Compound, Symmetry, Case, Method, Remark, Result, experimental value
Na8SbSe7, Cm, far pair, HSE06, -, computed E_LUMO − E_HOMO 0.041 eV, -
HfNi₄Si₂, No. 136, "neutral Ni vacancy defect (VNi), relative to the pure elements, supercell of 28 atoms", AM05, doubtful: it includes the strain energy of another functional's geometry, defect formation enthalpy ΔHf 2.2 eV, -
RuNi2Cu2, R-3m, "(10-11) surface, 8.8 Å film", HSE06, doubtful: it includes the strain energy of another functional's geometry, specific surface energy 2.2 J/m^2, -
TiFe₂Co₅, No. 139, "neutral Fe-on-Ti antisite defect (FeTi), periodic cell with 32 atoms", r2SCAN, doubtful, N(E) within ~0.4 eV of EF 0.653 states/eV per atom; spin polarisation of the electronic states near the Fermi level -31.63 %; net spin magnetic moment per cell 58.78 μB; maximum site-projected spin moment 3.114 μB, -
SrZr₂Pt₂, No. 139, "neutral interstitial Zr (Zrᵢ), periodic cell with 25 atoms", r2SCAN+D3(BJ)+SOC, "doubtful: the average over energy may be far from the value at the Fermi level itself, and can even change the other way", N(E) within ~0.4 eV of EF 0.599 states/eV per atom, -
PdZnF₆, No. 148, -, PBEsol, -, average volume per atom 12 Å3/atom, volume 12.10 Å³/atom (diffraction)
HgF2, Fm-3m, -, r2SCAN, -, lattice constant a 5.547 Å, a = 5.55 Å (fluorite type (C1))
TiSn2PtSe8, P3m1, "Ta substituting for Sn (site 1 of 2), 1 in 6", r2SCAN+rVV10, -, lattice constant a 3.738 Å; c-axis lattice parameter 23.76 Å; average nearest-neighbor distance at the 6-coordinate dopant site 2.586 Å; relative variation of the volume per atom -0.722 %, -